DFT results

| Compound | Symmetry | Case | Method | Remark | Result | expt. |
|---|---|---|---|---|---|---|
| trigonal N₆TaTi₅ | P3̄m1 | - | r²SCAN+SOC | - | electronic density of states near the Fermi level (within about 0.4 eV) 0.424 states/eV per atom | - |
| Ni2Ga2Sn | P-3m1 | - | DFT-HSE06 | - | electronic density of states near the Fermi level (within about 0.2 eV) 0.183 states/eV per atom; Voigt–Reuss–Hill shear modulus 49.56 GPa; E_VRH 131.2 GPa; C11 178.6 GPa; C12 92.93 GPa; C13 84.85 GPa | - |
| monoclinic Cd₆S₃SeTe₂ | C2 | - | DFT-HSE06 | - | cell volume per atom 29.1 Å^3/atom | - |
| monoclinic AlCdCuS₃ | Cm | biaxially strained by +1% in the (001) plane | DFT-HSE06 | without LO-TO splitting | maximum zone-center phonon frequency (no LO-TO splitting) 471 cm-1 | - |
| tetragonal AlCoCuRu | I4/mmm | - | optB86b-vdW | doubtful: it includes the strain energy of another functional's geometry | E_mix (ref. CoRu₂Cu and CoAl₂Cu, both P4/mmm) -62.35 meV per atom | - |
| rhombohedral ordered In₀.₇₅Ga₀.₂₅As | R3m | - | LAK | - | theoretical band gap 0.38 eV | In0.75Ga0.25As (alloy, F-43m): band gap 0.57 eV (12 K, band-to-band photoluminescence peak) |
| cubic GaRe₃ | Fm3̄m | - | DFT-r2SCAN | - | electronic density of states near the Fermi level (within about 0.2 eV) 0.837 states/eV per atom | - |
| orthorhombic CdCsCuS₂ | Cmme | - | DFT-PBEsol | - | static k value 12.0 | - |
| cubic O₆RuSr₂Tl | Fm3̄m | - | DFT-r2SCAN | not the ground state | lowest Γ-point phonon frequency excluding acoustic modes (imaginary reported as negative) -198.3 cm-1 | - |
| Ti5Ga | Cmmm | +2% uniaxial strain along [001] | HISS | - | electronic density of states near the Fermi level (within about 0.2 eV) 0.875 states/eV per atom | - |
| tetragonal ordered PbS₀.₂Se₀.₆Te₀.₂ | I4mm | - | DFT-HSE06 | - | ΔHf -0.55 eV atom⁻¹ | - |
| PbZnSnTe3 | Imm2 | - | DFT-HSE06 | - | theoretical band gap 0.00 eV | - |
| tetragonal Ba₂CdF₂Se₂ | P4̄m2 | - | DFT-PBEsol | - | cell volume per atom 24.2 Å^3/atom | - |
| trigonal PtS₂Se₂Ti | P3m1 | - | r²SCAN+D3(BJ) | - | cell parameter a 3.556 Å; cell length c 11.29 Å; crystallographic density Dx 6.246 g/cm3; mean NN distance 2.449 Å | - |
| orthorhombic BGa₃P₄ | Pmm2 | - | QSGW | - | theoretical band gap 1.77 eV | - |
| CaHgO2 | P63/mmc | - | DFT-r2SCAN | - | theoretical minimum direct energy gap 2.823 eV | - |